Calculated properties

With HSE06 hybrid DFT, we obtain for the (110) zinc blende Sn0.5Ge0.5 surface (d_slab = 6.5 Å, hydrogen termination) a theoretical direct gap Eg,dir of 2.015 eV.
Calculations on the (110) rock salt europous oxide surface (5.3 Å thick film) with DFT (PBEsol) yield a surface energy per unit area of 1.34 J m-2.
With DFT (PBEsol), we obtain for rhombohedral Cd2PI (R3m) a GH of 8.56 GPa, a Young's modulus E in the Hill approximation of 23.28 GPa, a single-crystal elastic constant C11 of 67.74 GPa, a single-crystal elastic constant C12 of 37.02 GPa, a single-crystal elastic constant C13 of 10.02 GPa and a single-crystal elastic constant C33 of 31.19 GPa.
Calculations on tetragonal YSi2TaO8 (I-4m2) with MS2 yield a theoretical bandgap energy of 3.50 eV.
Calculations on beta-tritin tetranitride (P63/m) with DFT (PBE) (remark: doubtful: the gap is so narrow that the bands may be crossed or inverted) yield a theoretical bandgap energy of 0.14 eV. Measurements on Sn3N4 (γ, spinel, Fd-3m) find a band gap of 1.55 eV.
With DFT-LDA, we obtain for Mn2Al2PbGe (P4mm) a formation energy of 0.05 eV/atom.
Calculations on Ti substituting for Mo in LiMoC2 (R-3m) (1 in 7) with DFT (PBEsol) yield an electronic density of states near the Fermi level (within about 0.4 eV) of 0.431 states/eV per atom.
Calculations on a freestanding sheet of rhombohedral ordered In0.5Ga0.5S (R3m) (4L) with DFT-LDA yield a harmonic mean of the directional hole effective masses of 3.099 m₀.
Calculations on the (110) B2 LiAg surface (11.2 Å thick film) with rSCAN (remark: doubtful: it includes the strain energy of another functional's geometry) yield a surface energy per unit area of 0.64 J m-2.
With DFT (PBEsol), we obtain for monoclinic ordered In0.8Al0.2N (C2/m) a transverse sound velocity vt of the polycrystalline aggregate of 3.799 km/s and an elastic-constant Debye temperature TD of 553.1 K.
With PET-OMat-S (machine-learned potential), we obtain for monoclinic HfGe2Si3N8 (Cm) a GH of 158.5 GPa, a Young's modulus E in the Hill approximation of 383.5 GPa, a maximum phonon frequency at Γ (simulation cell) of 880.8 cm-1, a VRH Poisson's ratio of 0.210, a polycrystalline P-wave velocity of 8.342 km/s and a transverse sound velocity vt of the polycrystalline aggregate of 5.056 km/s.
With r2SCAN meta-GGA, we obtain for a freestanding sheet of Na2ReI4Br2 a maximum atom-resolved spin moment of 2.518 μB.
Calculations on tetragonal ordered Hf0.25Zr0.75O2 (I-42m) with DFT (PBE) (remark: doubtful) yield a harmonic mean of the directional hole effective masses of 1.488 m₀.
With HSE06@PBE, we obtain for a (111) surface slab of calcium difluoride (CaF2) (ca. 13 Å thick, outermost fluorine exchanged for bromine) a theoretical bandgap energy of 5.41 eV.
Calculations on cubic ordered CdTe0.25Se0.75 (P-43m) with MACE-MPA-0 (machine-learned potential) yield a maximum phonon frequency at Γ (simulation cell) of 154.1 cm-1 and an energy relative to the composition-weighted average of CdTe and CdSe in their F-43m forms of 14.61 meV/atom.
With rSCAN, we obtain for tetragonal strontium titanium trioxide a theoretical bandgap energy of 2.25 eV. As measured, SrTiO3 (I4/mcm) has a band gap of 3.26 eV (perovskite, single crystal, 3 K, optical absorption).
With DFT (PBEsol), we obtain for a Zr_Ti center in orthorhombic TiNbSi4 (F222) (with 16.7% zirconium) an electronic density of states near the Fermi level (within about 0.4 eV) of 0.260 states/eV per atom.
With DFT (PBE), we obtain for a (110)-oriented surface of common salt (NaCl) (4.0 Å thick film) an E_vac − E_CBM of 2.05 eV. As measured, NaCl (rock salt, Fm-3m) has an electron affinity of 0.5 eV (single crystal, from lowering of Na work function at Na colloids in NaCl, photoconductivity versus photoemission threshold).
With DFT (PBEsol), we obtain for a freestanding sheet of trigonal Mn2P2As3Cl3 (P31m) (2L) a magnetization M of 0.85 μ_B/atom.
With PBE+D3(BJ), we obtain for tetragonal LaY3O4I4 (I4mm) a formation energy of -2.96 eV/atom.
With DFT (PBE), we obtain for the (010) orthorhombic Ca2AgGe surface (Amm2) (7.7 Å thick film) a theoretical bandgap energy of 0.00 eV.
Calculations on a (001)-oriented surface of monoclinic copper diphosphide (CuP2) (P21/c) (10.5 Å thick film) with DFT (PBE) yield an electron work function of 5.25 eV.
With DFT (PBE), we obtain for the (11-20) rhombohedral ordered Cd0.4Hg0.2Zn0.4S surface (R3m) (6.1 Å thick film) a ⟨dNN⟩ of 2.408 Å, a z_max − z_min of the slab's atomic positions of 4.629 Å and a min. internuclear distance of 2.275 Å.
Calculations on the (11-20) WC-type niobium(III) nitride surface (7.4 Å thick film) with DFT (PBEsol) yield an electronic density of states near the Fermi level (within about 0.2 eV) of 0.560 states/eV per atom.